crystal & symmetry & lab value & method & formation enthalpy [eV per atom] \\
\hline
hexagonal GaO₃Y & P6₃cm & - & DFT (r2SCAN) & -2.99 \\
CsNi₂Te₂ & I4/mmm & - & r²SCAN+rVV10 & -0.48 \\
MgPdSn & Pnma & - & DFT (r2SCAN) & -0.51 \\
AlO₁₃Pb₄Sb₃ & R3m & - & DFT (r2SCAN) & -1.72 \\
YAuGe & P63mc & - & DFT (r2SCAN) & -0.92 \\
BaCu₂O₂ & I4₁/amd & - & r²SCAN+rVV10 & -1.52 \\
ClCsO₂ & Cmcm & - & r²SCAN+rVV10 & -0.85 \\
Cs₃O₄P & Imm2 & Cs3O4P (Pnma): formation enthalpy = -1909 kJ/mol, or -2.473 eV/atom (298 K) & DFT (PBEsol) & -2.19 \\
FSSm & P4/nmm & - & DFT (r2SCAN) & -3.38 \\
BaP₂Re₂ & I4/mmm & - & DFT (PBEsol) & -0.56 \\
CuRa₂Se & P3m1 & - & DFT (r2SCAN) & -1.04 \\
HI₂Lu & R3m & - & r²SCAN+D4 & -1.28 \\
LiMgSn & P6₃/mmc & - & r²SCAN+rVV10 & -0.16 \\
γ′-GaSe & - & GaSe (P-6m2): formation enthalpy = -159 kJ/mol (298 K) & r²SCAN+D4 & -0.68 \\
BaCs₂F₄ & I-42d & - & DFT (r2SCAN) & -3.37 \\
B₂F₈LiNa & Pmma & - & DFT (r2SCAN) & -3.16 \\
Cl₆Cu₂Zr & R-3 & - & r²SCAN+rVV10 & -1.47 \\
Cs₂MgO₆Te₂ & R-3m & - & r²SCAN+rVV10 & -1.77 \\
Au₄Rb₃ & Ia-3d & - & DFT (r2SCAN) & -0.25 \\
KP₈ & P1 & - & DFT (r2SCAN) & -0.20 \\
Na2NbVO6 & R3 & - & DFT (PBEsol) & -2.41 \\
LiPd2Cu & P4/mmm & - & DFT (r2SCAN) & -0.25 \\
Cd₂B₅O₉At·H₂O & P1 & - & DFT (r2SCAN) & -2.00 \\
RbNaB2Cl8 & R-3m & - & r²SCAN+rVV10 & -1.55 \\
Cs₂SiTe₄Zn & C2 & - & DFT (r2SCAN) & -0.79 \\
NiAs-type AlP & P6₃/mmc & AlP (zincblende, F-43m): formation enthalpy = -164.4 kJ/mol, or -0.8519 eV/atom (298.15 K) & DFT (r2SCAN) & -0.44 \\
FeP₄Tc₂ & Cm & - & DFT (r2SCAN) & -0.48 \\
KI5O13 & C2 & - & r²SCAN+rVV10 & -0.46 \\
HMgN & P4/nmm & - & DFT (r2SCAN) & -0.72 \\
TlSH & P21/m & - & r²SCAN+rVV10 & -0.29 \\
GaMg₂Pt & Fm-3m & - & DFT (r2SCAN) & -0.52 \\
Mn3As2 & P-3m1 & - & DFT (r2SCAN) & -0.41 \\